Calculated properties

compound  symmetry  measured  theory  remark  result
monoclinic Ca2FeNb2O8  C2/c  -  r2SCAN+U  -  other spins edge below the valence band top 1.03 eV; other spins edge above the conduction band bottom 0.13 eV
monoclinic Cu2AgAu2Zn2  C2/m  -  r2SCAN  -  reflectance (450 nm) 54 %; reflectance (550 nm) 75 %; reflectance (633 nm) 87 %; reflectance (650 nm) 88 %
NaCl-type tin(II) telluride  -  -  r2SCAN+rVV10  -  states at the Fermi level 0.002 per eV per atom
hexagonal Mg2Ni3Ge  P6_3/mmc  -  r2SCAN  -  volume 13 Å³/atom
tetragonal Sr3LaSi8  P-4m2  -  r2SCAN  -  shear modulus 45.5 GPa; Young's modulus 110 GPa; Poisson ratio 0.21; density 3.84 g/cm³; hydrostatic bulk modulus 63.0 GPa; universal anisotropy index 0.30
monoclinic Y4GaSeS2  P2/m  -  r2SCAN  metallic, and in good metals electrons carry most of the heat  bulk over shear modulus 1.66; longitudinal sound speed 5.28 km/s; transverse sound speed 3.05 km/s; mean sound speed 3.39 km/s; Debye temperature 354 K; minimum lattice thermal conductivity 0.78 W/(m K)
beta-platinum(IV) oxide  Pnnm  PtO2 (P-3m1): band gap = 1.3 eV (film, optical)  GW (G₀W₀@r2SCAN)  -  computed band gap 1.5 eV
orthorhombic LaYIrGa  Amm2  -  r2SCAN  -  field gradient Vzz (Ga) 2.42 ×10²¹ V/m²; field gradient's asymmetry (Ga) 0.38; quadrupole coupling size (Ga) 10.0 MHz; highest NQR line (Ga) 5.13 MHz
trigonal ZrTiCSb  P-3m1  -  r2SCAN  -  interband ε2 (3 eV) 13; interband ε2 (5 eV) 11
monoclinic IrPTe  P2_1/c  -  r2SCAN shifted to the HSE06 gap  -  computed onset above band gap 0.59 eV; onset of direct absorption at 10 per μm 2.11 eV; direct absorption at 589 nm 10 per μm; efficiency of an ideal solar cell 0.5 μm thick by direct absorption 16.4 %
orthorhombic SrCaB2O5  Pbca  -  HSE06  -  computed band gap 6.6 eV
monoclinic tridymite (silicon dioxide)  Cc  SiO2 (hexagonal): density = 2650 kg/m³ (298 K); SiO2 (phase not stated): cohesive energy = 6.43 eV per atom (heats of formation)  r2SCAN  -  energy above hull 7 meV/atom; cohesive energy 6.46 eV/atom; density 2.25 g/cm³
tetragonal LaRuIrSi2  I-4m2  -  r2SCAN  -  electrons per atom (filled shells, Ir 5d) 8.0; band centre from the Fermi level (filled shells, Ir 5d) -3.52 eV; electrons per atom (filled shells, Si 3p) 2.7; band centre from the Fermi level (filled shells, Si 3p) -3.83 eV
orthorhombic FrNiInF6  Imma  -  HSE06  -  computed band gap 4.7 eV
monoclinic Y3Ni7P4  C2/m  -  r2SCAN  metallic, and in good metals electrons carry most of the heat  bulk over shear modulus 1.79; longitudinal sound speed 6.19 km/s; transverse sound speed 3.51 km/s; mean sound speed 3.90 km/s; Debye temperature 482 K; minimum lattice thermal conductivity 1.3 W/(m K)
Mg2ScTaN4  P2/m  -  r2SCAN  -  energy of formation -1.5 eV/atom
NbCo2Cu  P4/mmm  -  r2SCAN  -  electrons per atom (filled shells, Nb 4d) 4.4; band centre from the Fermi level (filled shells, Nb 4d) -3.44 eV; electrons per atom (filled shells, Co 3d) 7.9; band centre from the Fermi level (filled shells, Co 3d) -2.20 eV; electrons per atom (filled shells, Cu 3d) 9.6; band centre from the Fermi level (filled shells, Cu 3d) -3.65 eV
tetragonal Hf4PdAg  P4/mmm  -  r2SCAN  -  mean Bader basin volume (Hf) 17.9 Å³; mean Bader basin volume (Pd) 22.2 Å³; mean Bader basin volume (Ag) 23.1 Å³
monoclinic Sc2Ru4Ga3  C2/m  -  r2SCAN  -  permittivity at 633 nm (ε1) 3.5; permittivity at 633 nm (ε2) 20
trigonal Rh3Zn2Ge  P-3m1  -  r2SCAN  -  electrons per atom (filled shells, Ge 4p) 2.9; band centre from the Fermi level (filled shells, Ge 4p) -4.70 eV
triclinic Li3AlMo2O6(AsO4)2  P-1  -  r2SCAN  -  quadrupole coupling size (Mo) 2.86 MHz; highest NQR line (Mo) 0.760 MHz; field gradient Vzz (As) 6.18 ×10²¹ V/m²; field gradient's asymmetry (As) 0.51; quadrupole coupling size (As) 46.5 MHz; highest NQR line (As) 24.2 MHz
orthorhombic SrAuZn2Ga  Imm2  -  r2SCAN  -  colour CIELAB (L*) 86; colour CIELAB (a*) -2; colour CIELAB (b*) 2; colour CIELAB (C*) 3
rhombohedral Tl2ZrBr6  R-3  -  r2SCAN+rVV10 shifted to the HSE06 gap  -  refractive index at long wavelengths 2.15; electronic permittivity 4.62; refractive index at 589 nm 2.25; birefringence at long wavelengths 0.031; birefringence at 589 nm 0.036; Abbe number 15
orthorhombic CePdZn  Pnma  -  r2SCAN  -  plasma frequency 3.21 eV; rms Fermi velocity 2.82 ×10⁵ m/s; resistivity times mean free path 15.6 ×10⁻¹⁶ Ω m²; lowest plasma frequency 2.34 eV; highest plasma frequency 3.72 eV; resistivity times mean free path along best axis 11.6 ×10⁻¹⁶ Ω m²